compound & symmetry & method & mean atomic volume [Å³/atom] & experiment \\
\hline
Mo2CSi & Pmn21 & PBEsol & 12.6 & - \\
yttrium orthoaluminate & R-3c, No. 167 & LDA & 9.8 & YAlO3 (P63/mmc): volume = 12.34 Å³/atom (diffraction) \\